Calculated properties

When tetragonal ordered Hf₀.₂₅Zr₀.₇₅O₂ (P4̄m2) is calculated with DFT-PBEsol, the mean electron effective mass is 0.85 m_e.
Experiment gives K2TeCl6 (Fm-3m) at ambient pressure a volume of 28.96 Å³/atom (diffraction). We ran DFT-PBE on cubic potassium hexachlorotellurate (4 GPa) and found that its volume is 25.7 Å³/atom.
When monoclinic AgCu₅Sn₂ (Pm) (ε_biax = -1% in the (010) plane) is calculated with DFT-PBEsol, the volume is 14.5 Å³/atom.
When tetragonal Hf₂TiCN₂ (I4mm) (ε_biax = -1% in the (001) plane) is calculated with DFT-PBEsol, the lattice constant a is 3.122 Å, the lattice constant c is 13.38 Å, the density is 11.33 g/cm³, the mean distance to the nearest neighbour is 2.175 Å, the shortest distance from Hf to its first shell of neighbours is 2.180 Å and the longest distance from Hf to its first shell of neighbours is 2.361 Å.
When trigonal Sn₂GeSeTe₂ (P3m1) (ε_biax = +0.5% in the (0001) plane) is calculated with DFT-PBEsol, the volume is 28.0 Å³/atom.
We ran DFT-PBEsol on tetragonal Ba₃ZrTi₂O₉ (P4mm) (ε_biax = +2% in the (001) plane) (remark: doubtful) and found that its shortest distance from O to its first shell of neighbours is 1.915 Å.
When monoclinic GeSi₂N₄ (Pm) (+0.5% strain applied along the [010] axis) is calculated with PET-OMat-S (machine-learned potential), the volume is 11.3 Å³/atom.
We ran DFT-r2SCAN on orthorhombic Hf₂ZrTi₂N₅ (Imm2) (ε_biax = +0.8% in the (100) plane) and found that its longest distance from Ti to its first shell of neighbours is 2.238 Å and its strain normal to the (100) plane is -0.490 %.
We ran DFT-PBE on TiV4Si3 (I4/mcm) (+2.4% biaxial strain in the (001) plane) (remark: doubtful: the average over energy may be far from the value at the Fermi level itself, and can even change the other way) and found that its density of states within about 0.4 eV of the Fermi level is 0.848 states/eV per atom.
As measured, CsCl (Pm-3m) has a static permittivity of 7.2 (table mostly at 300 K). When alpha-cesium chloride (Pm3̄m) is calculated with DFT-PBEsol, the static dielectric constant is 8.3.
We ran MACE-MPA-0 (machine-learned potential) on tetragonal CaOsO₂S (P4/mmm) (remark: doubtful: it relaxed to a cell whose proportions differ from the given one's by over 8%) and found that its elastic constant C44 is 24.19 GPa, its Poisson's ratio (Hill average) is 0.347, its longitudinal speed of sound in a polycrystal is 5.696 km/s, its transverse speed of sound in a polycrystal is 2.754 km/s and its elastic Debye temperature is 374.9 K.
We ran DFT (LDA) on vacancy-ordered double perovskite cesium hexachloroplatinate (+0.5% strain applied along the [111] axis) and found that its hole mass (harmonic mean over directions) is 3.237 m_e.